We ran PET-OMAD-S (machine-learned potential) on WN [P6₃mc] and found that its volume is 11.5 Å³/atom. In the lab, WN (P-6m2) shows a volume of 10.23 Å³/atom (diffraction).
We ran HSE06 on AgLuO₂ [P6₃/mmc] (sheared by +3.38% between the [0001] and [11̄00] axes) and found that its calculated band gap is 3.58 eV.
When SeOI₂ [P2₁/m] (in the unit cell of SOI₂) is calculated with HSE06+D3(BJ), the calculated band gap is 1.79 eV.
When AlIn₆As₆P [R3m] is calculated with SevenNet-l3i5 (machine-learned potential), the elastic constant C44 is 20.40 GPa, the Poisson's ratio (Hill average) is 0.304, the Vickers hardness (empirical estimate) is 3.528 GPa, the longitudinal speed of sound in a polycrystal is 4.071 km/s, the transverse speed of sound in a polycrystal is 2.159 km/s and the elastic Debye temperature is 235.7 K.
When Rb2Ag2HfTe4 [C2/m] (-1% biaxial strain in the (001) plane) is calculated with ωB97X, the calculated band gap is 4.81 eV.
We ran r2SCAN+rVV10 on VZr3Se5Te3 [P3m1] and found that its volume is 26.5 Å³/atom.
We ran r2SCAN on Sn₃Pb₄Se₂Te₅ [R3m] and found that its volume is 32.2 Å³/atom.
When Zn₂HgMg₃S₆ [P1] (ordering with P1 symmetry, 50% of pairs unlike) is calculated with PBEsol, the density is 3.783 g/cm³, the mean distance to the nearest neighbour is 2.380 Å, the lattice constant a is 7.587 Å, the lattice constant b is 7.870 Å and the lattice constant c is 10.20 Å.